Calculated properties

When NaCa2N (sodium calcium nitride) [P-3m1] is calculated with r²SCAN+rVV10, the bulk modulus B is 26 GPa.
We ran DFT-r2SCAN on Nb6IrSi (niobium iridium silicide) [P-4m2] and found that its bulk modulus B is 210 GPa.
We ran DFT-r2SCAN on intermetallic Ti3Cu5ZnIn [R3m] and found that its bulk modulus B is 138 GPa.
We ran DFT-r2SCAN on Ru4Si3 (ruthenium silicide) [Pnma] and found that its bulk modulus B is 253 GPa.
We ran DFT-r2SCAN on FePdSb2Te2 [P2_1] and found that its bulk modulus B is 76 GPa.
When Ba8Al16O31 [P1] is calculated with DFT-r2SCAN, the bulk modulus B is 91 GPa.
We ran r²SCAN+rVV10 on K4Ba3Bi7O21 (potassium barium bismuth oxide) [R3] and found that its bulk modulus B is 126 GPa.
When intermetallic Sc4Hf2Tc3Al3 [P4/mmm] is calculated with DFT-r2SCAN, the bulk modulus B is 113 GPa.
When FrH (francium hydride) [P6_3/mmc] is calculated with DFT-r2SCAN, the bulk modulus B is 7 GPa.
When In3TaSe4 (indium tantalum selenide) [I-43m] is calculated with r²SCAN+rVV10, the bulk modulus B is 25 GPa.
When GeSnTe2 [P2/m] is calculated with DFT-r2SCAN, the bulk modulus B is 19 GPa.
When ullmannite-type IrSbSe is calculated with DFT-r2SCAN, the bulk modulus B is 142 GPa.
When Sr4Bi2O [I4/mmm] is calculated with DFT-r2SCAN, the bulk modulus B is 42 GPa.
When Ga2Ti2O7 (gallium titanium oxide) [I4/m] is calculated with DFT-r2SCAN, the bulk modulus B is 172 GPa.
When NaCoAs (sodium cobalt arsenide) [P4/nmm] is calculated with DFT-r2SCAN, the bulk modulus B is 49 GPa.
When In4Te2S [P21212] is calculated with r²SCAN+rVV10, the bulk modulus B is 32 GPa.
We ran DFT-r2SCAN on Cu3PSe3S [Cm] and found that its bulk modulus B is 76 GPa.
When MgAl2Ta2O9 [Cc] is calculated with DFT-r2SCAN, the bulk modulus B is 185 GPa.
When EuTiO3 (Pm-3m) is measured, the bulk modulus is 180.9 GPa (cubic perovskite, powder, 300 K, high-pressure x-ray diffraction). We ran DFT-r2SCAN on cubic perovskite europium(II) titanate and found that its bulk modulus B is 196 GPa.
We ran DFT-r2SCAN on AlSi7C8 [F-43m] and found that its bulk modulus B is 216 GPa.
When Cr12Cs5Ni8O48Tl3 [R3] is calculated with r²SCAN+U, the bulk modulus B is 56 GPa.
We ran DFT-r2SCAN on KCu2Se2 (potassium copper selenide) [I4/mmm] and found that its bulk modulus B is 38 GPa.
When CaSnN2 (calcium tin nitride) [I4_1/amd] is calculated with r²SCAN+rVV10, the bulk modulus B is 142 GPa.
We ran r²SCAN+rVV10 on KPrSe2SnTe [P3m1] and found that its bulk modulus B is 36 GPa.
We ran r²SCAN+rVV10 on Li2InGaTe4 (lithium indium gallium telluride) [I-4] and found that its bulk modulus B is 30 GPa.
When IrPt3Cu4As (iridium platinum copper arsenide) [Amm2] is calculated with DFT-r2SCAN, the bulk modulus B is 201 GPa.
We ran r²SCAN+U on CuPtF6 (copper platinum fluoride) [P-1] and found that its bulk modulus B is 47 GPa.
We ran r²SCAN+rVV10 on ZrSnS (zirconium tin sulfide) [P4/nmm] and found that its bulk modulus B is 111 GPa.
When GaSbSe [Pnma] is calculated with r²SCAN+rVV10, the bulk modulus B is 34 GPa.
When MgPdAs (magnesium palladium arsenide) [I4/mmm] is calculated with DFT-r2SCAN, the bulk modulus B is 85 GPa.
When NiFe2GaTe2 (nickel iron gallium telluride) [P6_3/mmc] is calculated with DFT-r2SCAN, the bulk modulus B is 36 GPa.
We ran DFT-r2SCAN on Zr2CoNiGeSb [I212121] and found that its bulk modulus B is 146 GPa.